DFT results

Mg4SiGeO8 (P3m1)
functional: DFT (r2SCAN)
volume per atom: 10.7 Å³ per atom

Ga2BiSbSe4Te2 (Cm), on the lattice of In2BiSbSe4Te2
functional: GW (G0W0@r2SCAN)
remark: doubtful: the gap is so narrow that the bands may be crossed or inverted
calculated smallest valence-to-conduction band gap at the same k-point: 0.253 eV

Ni2Sc (No. 227)
functional: HSE12s
volume per atom: 13.4 Å³ per atom
expt.: volume = 13.84 Å³/atom (diffraction)

Cr2S3Se (P3m1), at 2 GPa
functional: r2SCANh
calculated smallest valence-to-conduction band gap at the same k-point: 1.035 eV

NiRhRuTa (No. 47)
functional: MACE-MPA-0 (machine-learned potential)
Voigt–Reuss–Hill shear modulus: 132.9 GPa
VRH Young's modulus: 343.2 GPa
ν_VRH: 0.291
speed of sound (longitudinal, polycrystalline): 5.873 km/s
transverse acoustic velocity v_T in polycrystalline form: 3.188 km/s
Debye temperature from elastic constants: 438.5 K

HfSSe5Sn2 (No. 156)
functional: DFT (r2SCAN)
remark: doubtful: it includes the strain energy of another functional's geometry
enthalpy of formation: -0.84 eV atom⁻¹

AlGaSeTe3Zn (No. 1), fixed ZnInAlSeTe3 cell
functional: DFT (r2SCAN)
remark: without LO-TO splitting
highest Γ-point phonon frequency: 322 cm⁻¹

NNi3Sn (No. 221), +3% (111) biaxial strain
functional: HISS
remark: without LO-TO splitting
highest Γ-point phonon frequency: 546 cm⁻¹

C2GeMo4Si (No. 187)
functional: PET-OMat-S (machine-learned potential)
enthalpy of formation: -0.15 eV atom⁻¹

Au3Cr (No. 221)
functional: PBEsol+SOC
remark: not the ground state
N(E) within ~0.4 eV of E_F: 0.491 states/eV per atom
maximum spin magnetic moment on a single atom: 3.655 μ_B
largest absolute orbital contribution to an atom's magnetic moment: 0.006 μ_B

KLiTe (P4/nmm)
functional: DFT (PBEsol)
remark: without LO-TO splitting
highest Γ-point phonon frequency: 337 cm⁻¹

As2OS2 (No. 129)
functional: r2SCAN+D3(BJ)
enthalpy of formation: -0.33 eV atom⁻¹

Be4O3S (No. 8)
functional: PET-OMAD-S (machine-learned potential)
transverse acoustic velocity v_T in polycrystalline form: 6.108 km/s
Debye temperature from elastic constants: 983.0 K

GeHfPdSi (No. 31), fixed TiPdGeSi cell
functional: HSE12
N(E) within ~0.2 eV of E_F: 0.264 states/eV per atom

CaO2 (C2/c), +3% uniaxial strain along [010], other dimensions held
functional: DFT (r2SCAN)
nearest-neighbor distance averaged over all atoms: 1.796 angstrom
shortest O–X distance (X in the first shell): 1.493 angstrom
first-shell O bond distance (max.): 1.493 angstrom

WRuCoCu (Pmmm)
functional: DFT (r2SCAN)
N(E) within ~0.2 eV of E_F: 0.459 states/eV per atom
⟨v_F⟩: 3.395 10⁵ m/s